Task: estimate the SevenNet-0 (machine-learned potential) result for wolframite TaInO<sub>4</sub> (space group P2/c).
Answer: atomic volume 12.5 Å3/atom
In experiments on it, the volume is 11.98 Å³/atom (diffraction).

Q: What does CHGNet 0.3.0 (machine-learned potential) give for Ca2Mn3O8 (space group C2/m)?
A: The atomic volume is 12.1 Å3/atom.
Experiment gives it a volume of 11.53 Å³/atom (diffraction).

Q: What does SevenNet-0 (machine-learned potential) give for NaI (space group Fm-3m) (at 1 GPa)?
A: The atomic volume is 32.5 Å3/atom.
Experiment gives NaI (Fm-3m) at ambient pressure a volume of 33.90 Å³/atom (diffraction).

Task: estimate the DFT (PBE) result for trigonal GeSiC<sub>2</sub> (space group P3m1).
Answer: atomic volume 11.4 Å3/atom

Q: What does MACE-MPA-0+D3(BJ) (machine-learned potential) give for rhombohedral Al<sub>2</sub>CS (space group R3m)?
A: The atomic volume is 15.2 Å3/atom.

Task: estimate the DFT (PBEsol) result for monoclinic Ga<sub>8</sub>AgNa (space group C2/m) (remark: doubtful).
Answer: atomic volume 19.2 Å3/atom

Task: estimate the DFT-LDA result for tetragonal GeSi<sub>2</sub>N<sub>4</sub> (space group I-42d).
Answer: atomic volume 10.1 Å3/atom

Q: What does DFT (PBE) give for Ge?
A: The atomic volume is 24.2 Å3/atom.
As measured, it has a volume of 22.64 Å³/atom (298 K, diffraction).

Q: What does DFT-LDA give for trigonal Ga<sub>4</sub>Se<sub>3</sub>S (space group P3m1)?
A: The atomic volume is 22.9 Å3/atom.

Task: estimate the rVV10 result for FeOCl (space group P2/c).
Answer: atomic volume 16.2 Å3/atom
As measured, FeOCl (Pmmn) has a volume of 16.47 Å³/atom (diffraction).

Q: What does DFT (PBE) give for tetragonal Bi<sub>2</sub>PbTe<sub>4</sub> (space group I-4m2)?
A: The atomic volume is 37.2 Å3/atom.

Q: What does DFT (PBEsol) give for CaPbHf2O6 (space group P4mm)?
A: The atomic volume is 13.8 Å3/atom.

Task: estimate the DFT (PBEsol) result for tetragonal Al<sub>4</sub>PSbAs<sub>2</sub> (space group I-4) (+1.6% biaxial strain in the (110) plane).
Answer: atomic volume 24.2 Å3/atom

Q: What does SevenNet-l3i5 (machine-learned potential) give for cubic SnCe<sub>3</sub> (space group Pm-3m)?
A: The atomic volume is 27.7 Å3/atom.
In the lab, it shows a volume of 29.90 Å³/atom (diffraction).

Q: What does BLYP give for rhombohedral Ir<sub>2</sub>La<sub>3</sub> (space group R-3)?
A: The atomic volume is 28.2 Å3/atom.

Task: estimate the rigid-ion Morse (force field) result for rhombohedral Al<sub>2</sub>O<sub>3</sub> (space group R3m) (+1.2% uniaxial strain along [0001]).
Answer: atomic volume 8.8 Å3/atom
Experiment gives unstrained Al2O3 (R-3c) a volume of 8.49 Å³/atom (298 K, diffraction).

Q: What does PET-OMAD-S+D3(BJ) (machine-learned potential) give for monoclinic Nb<sub>2</sub>O<sub>5</sub> (space group P2<sub>1</sub>/m) (+2.4% uniaxial strain along [100]) (remark: doubtful: it relaxed to a cell whose proportions differ from the given one's by over 8%)?
A: The atomic volume is 11.4 Å3/atom.
In the lab, unstrained Nb2O5 (C2/c) shows a volume of 11.91 Å³/atom (diffraction).

Task: estimate the SCAN result for trigonal IrRu (space group P-3m1).
Answer: atomic volume 13.6 Å3/atom

Task: estimate the PW91 result for CdZnS2 (space group P-3m1).
Answer: atomic volume 19.0 Å3/atom

Task: estimate the WC result for C11b WSi<sub>2</sub> (-3.6% biaxial strain in the (001) plane).
Answer: atomic volume 12.7 Å3/atom
Measurements on unstrained WSi2 (I4/mmm) find a volume of 13.48 Å³/atom (diffraction).

Q: What does SevenNet-l3i5 (machine-learned potential) give for monoclinic TiZr<sub>6</sub>HfN<sub>8</sub> (space group P2/m) (-1.5% uniaxial strain along [010])?
A: The atomic volume is 11.8 Å3/atom.

Q: What does DFT (PBE) give for tetragonal GaAgSeTe (space group P4/mmm)?
A: The atomic volume is 23.3 Å3/atom.

Q: What does PET-OMat-S (machine-learned potential) give for trigonal Cd<sub>6</sub>Se<sub>5</sub>Te (space group P3m1)?
A: The atomic volume is 30.9 Å3/atom.

Q: What does DFT-LDA give for SnC (space group P63/mmc)?
A: The atomic volume is 22.7 Å3/atom.

Task: estimate the PBE+D2 result for B1 LiH.
Answer: atomic volume 7.0 Å3/atom
As measured, LiH (Fm-3m) has a volume of 8.16 Å³/atom (diffraction).

Task: estimate the PET-OMat-S (machine-learned potential) result for rhombohedral GaB<sub>4</sub>N<sub>4</sub>P (space group R3m).
Answer: atomic volume 8.1 Å3/atom

Q: What does DFT (PBEsol) give for orthorhombic ZrSi<sub>3</sub>C<sub>2</sub>Ge<sub>2</sub> (space group Cmm2) (at 5 GPa)?
A: The atomic volume is 15.4 Å3/atom.

Q: What does MACE-MPA-0 (machine-learned potential) give for Re3Mn3In2C2 (space group P-4m2) (-3% biaxial strain in the (001) plane) (remark: not the ground state)?
A: The atomic volume is 13.0 Å3/atom.

Task: estimate the DFT (PBE) result for LiPbN (space group P42/mmc) (at 4.5 GPa).
Answer: atomic volume 16.2 Å3/atom

Task: estimate the PET-OMat-S (machine-learned potential) result for tetragonal PtCo<sub>2</sub>Fe<sub>3</sub> (space group P4/mmm).
Answer: atomic volume 12.3 Å3/atom

Task: estimate the MACE-MPA-0 (machine-learned potential) result for trigonal Nb<sub>3</sub>ZrHf<sub>2</sub>N<sub>6</sub> (space group P3m1) (+1% biaxial strain in the (0001) plane).
Answer: atomic volume 11.5 Å3/atom

Q: What does MACE-MPA-0 (machine-learned potential) give for rhombohedral Pt<sub>3</sub>PbCaO<sub>8</sub> (space group R3m)?
A: The atomic volume is 14.3 Å3/atom.